formula  symmetry  system  expt.  theory  remark  result
Rb2CuAgZn2Se4  #12  -  -  r²SCAN  -  electron band mass 0.27 m₀
Sn3Pb3Si2  P3m1  -  -  GGA-PBEsol  -  DOS within ~0.2 eV of E_F 0.236 states/eV per atom; Voigt–Reuss–Hill shear modulus 17.21 GPa; Young's modulus (Voigt–Reuss–Hill average) 45.38 GPa; elastic tensor component C11 64.37 GPa; elastic tensor component C12 32.74 GPa; elastic tensor component C13 24.99 GPa
C15 TiCo2  Fd-3m  +2% biaxial strain in the (110) plane  -  GGA-PBEsol  -  DOS within ~0.2 eV of E_F 1.438 states/eV per atom; E_strain 12.54 meV per atom; mean in-plane stress (negative in compression) 8.140 GPa
Li3RhO4  #65  -1% (010) biaxial strain  -  LDA  -  maximum local spin moment 0.878 Bohr magnetons
Y3Au2Ga  #123  -  -  r²SCAN  -  c-axis resistivity–mean free path product 18.30 10⁻¹⁶ Ω m²
GeHfO3  #11  -  -  PET-OMat-S (machine-learned potential)  without LO-TO splitting  highest optical phonon frequency at Γ 656 cm-1
Li2AlGaS3Se  #1  -  -  r2SCAN+D3(BJ)-ATM  -  electron band mass 0.44 m₀
TeO2 (tellurium dioxide)  #43  -  TeO2 (alpha-TeO2 (paratellurite), P41212): smallest direct gap = 3.79 eV (powder, diffuse reflectance spectroscopy)  HSE  -  calculated lowest direct bandgap 5.208 eV
Ge2Se  #63  at p = 2 GPa  -  LAK  -  DOS within ~0.2 eV of E_F 0.011 states/eV per atom
Cu5SnSb  #123  -  -  PET-OMat-S (machine-learned potential)  without LO-TO splitting  highest optical phonon frequency at Γ 190 cm-1
CuZr3N4  #139  -  -  GGA-PBEsol  -  E_f -1.36 eV per atom
BaTaO3  #221  -  -  r²SCAN  -  electrical resistivity at 300 K 10.1 uOhm cm
CsAlSe2  #15  -  -  GGA-PBEsol  -  static relative permittivity 8.2
Ba2SrLaO4  #12  -  -  SOGGA  -  cell volume per atom 18.3 Å^3/atom
RbScO2  P4/nmm  -  -  r2SCAN-L  -  E_f -2.85 eV per atom
In3GaAlAs5  #44  -  -  r²SCAN  -  crystallographic density D_x 5.192 g/cm^3; mean distance to the closest neighbouring atom 2.541 Å; cell length a 4.188 Å; cell length b 4.188 Å; cell length c 29.75 Å; mean distance d_avg of the 4 nearest atoms from the As site 2.570 Å
TaSe2 (tantalum diselenide)  #166  -  -  rVV10  without LO-TO splitting  highest optical phonon frequency at Γ 251 cm-1
Mg4Sc4ZnCu  #65  -  -  BEEF-vdW  -  cell volume per atom 21.3 Å^3/atom
Sc3In2YN6  #164  -  -  PET-OMAD-S (machine-learned potential)  -  E_f -1.27 eV per atom
ordered Mg0.75Zn0.25O  #221  ε = -4.5% along [111], all other strain components zero  -  WC  -  E_strain 21.18 meV per atom; tension-positive uniaxial stress -15.84 GPa
MgTlO6Cl  P312  -  -  revTPSS  -  DOS within ~0.2 eV of E_F 0.515 states/eV per atom
HfO2  Pca21  -  HfO2 (tetragonal, P42/nmc): density = 10 g/cm³ (high-temperature form)  r²SCAN  -  cell length a 5.222 Å; cell length b 5.008 Å; cell length c 5.036 Å; crystallographic density D_x 10.61 g/cm^3; mean distance to the closest neighbouring atom 2.052 Å; smallest first-neighbour distance of hafnium 2.025 Å
Cs2KYCl6  #225  -  -  GGA-PBEsol  -  cell volume per atom 34.0 Å^3/atom
InAl3P3As  P3m1  on the lattice of GaAl3P3As  -  HSE  -  calculated energy gap 2.05 eV
ordered Rb1.5K0.5O  #115  -  -  GGA-PBEsol  -  softest optical mode frequency at q = 0 (negative if unstable) 25.73 cm-1; average ε_∞ 3.497; n_∞ (orientational average) 1.870
NaHHfF6  #1  -  -  GGA-PBEsol  -  E_f -3.06 eV per atom
SrZrAs2O8  #12  at p = 4 GPa  -  r²SCAN  -  cell volume per atom 13.9 Å^3/atom
Ag2CdSiSSe3  #8  +1% (001) biaxial strain  -  GGA-PBEsol  -  cell volume per atom 24.1 Å^3/atom
CaLa2Te3  #164  -  -  GGA-PBEsol  -  incompressibility 52 GPa
KGaSnS4  I-4  -  -  TM  -  electron band mass 0.42 m₀
In3PAs2  #139  -  -  LDA  -  DOS within ~0.2 eV of E_F 0.540 states/eV per atom
CsZn4BiAs2  #123  +1% strain applied along the [001] axis  -  GGA-PBEsol  -  softest optical mode frequency at q = 0 (negative if unstable) -35.60 cm-1